Compound & Symmetry & Functional & Calculated band gap Eg [eV] & observed \\
\hline
PdSiBr7 & P-1 & HSE06 hybrid DFT & 0.96 & - \\
(SOF2)(CSF4) & P1 & r2SCAN+D4 & 3.43 & - \\
monoclinic BrCl & C2/m & HSE06 hybrid DFT & 1.45 & - \\
orthorhombic Cs₂AgNbSe₄ & Fddd & HSE06 hybrid DFT & 2.36 & - \\
monoclinic RbAg₃S₂ & C2/m & HSE06 hybrid DFT & 1.15 & - \\
monoclinic BiPO₄ & P2₁/m & DD-r2SCANH with spin-orbit coupling & 5.79 & band gap = 4.54 eV (powder, diffuse reflectance) \\
Cu2SiSe3 & Imm2 & HSE06 hybrid DFT & 0.63 & - \\
orthorhombic Mn₃Ir₄ & Cmmm & r2SCAN meta-GGA & 0.00 & - \\
cubic Ba₂ScVO₆ & Fm3̄m & HSE06 hybrid DFT & 2.72 & - \\
scheelite-type LiLuF₄ & - & HSE06 hybrid DFT & 10.02 & band gap = 10.4 eV (scheelite, single crystal) \\
CsTl4FeO4 & I-4 & GGA-PBE & 0.87 & - \\
tetragonal Na₂BeB₆ & P4/mmm & GGA-PBE & 0.00 & - \\